Calculations on chalcopyrite silver gallium ditelluride with r2SCAN yield an energy of formation of -0.34 eV/atom. Experiment gives it a formation enthalpy of -140.2 kJ/mol.
Calculations on Cd2CuO3 in Immm (+1% biaxial strain in the (100) plane) with PET-OMAD-S (machine-learned potential) yield an energy relative to the unstrained cell of 2.551 meV/atom and a mean in-plane stress, positive in tension of 3.321 GPa.
Calculations on Zr3HfO8 in Pmm2 with revPBE (remark: doubtful: it includes the strain energy of another functional's geometry) yield an energy of formation of -3.30 eV/atom.
Calculations on GeSSe in P3m1 with PBE+D3(BJ) yield a volume of 20.8 Å³/atom.
With LDA, we obtain for rhombohedral Sc<sub>4</sub>InN<sub>5</sub> in #166 (+2% biaxial strain in the (0001) plane) a theoretical smallest direct gap of 1.415 eV.
Calculations on ilmenite magnesium titanium trioxide (+2% biaxial strain in the (0001) plane, other dimensions held) with PBE yield an energy relative to the unstrained cell of 10.59 meV/atom and a mean in-plane stress, positive in tension of 8.152 GPa.
With PBEsol, we obtain for zinc-blende GaSb in F-43m a mean distance to the nearest neighbour of 2.647 Å, a lattice constant a of 6.112 Å and a mean distance from the Ga site to its 4 nearest neighbours of 2.647 Å. When it is measured, a = 6.094 Å (cubic, 298 K).
Calculations on trigonal MoSSe in #164 with GFN1-xTB (tight binding) (remark: doubtful: it relaxed to a cell whose proportions differ from the given one's by over 8%) yield a volume of 19.1 Å³/atom.
With PBEsol, we obtain for orthorhombic MnCo<sub>2</sub>NiAl<sub>4</sub> in #65 (Cmmm order with 43% unlike pairs) a density of states within about 0.4 eV of the Fermi level of 0.539 states/eV per atom, a spin polarisation near the Fermi level of -24.83 %, a largest spin moment on one atom of 1.295 μB and an energy relative to the Pmmm order of 5.729 meV/atom.
With PET-MAD-S 1.6 (machine-learned potential), we obtain for cubic barium zirconium oxide in #221 (+2% biaxial strain in the (111) plane) a volume of 15.2 Å³/atom. Measurements on unstrained BaZrO3 (Pm-3m) find a volume of 14.73 Å³/atom (diffraction).
With revPBE, we obtain for cubic MgPtAgGa in #216 a density of states within about 0.2 eV of the Fermi level of 0.310 states/eV per atom and a mean Fermi velocity of 10.49 10⁵ m/s.
Calculations on hexagonal ThAu<sub>2</sub> in #191 with r2SCAN+SOC yield a volume of 22.6 Å³/atom. Measurements on it find a volume of 22.06 Å³/atom (diffraction).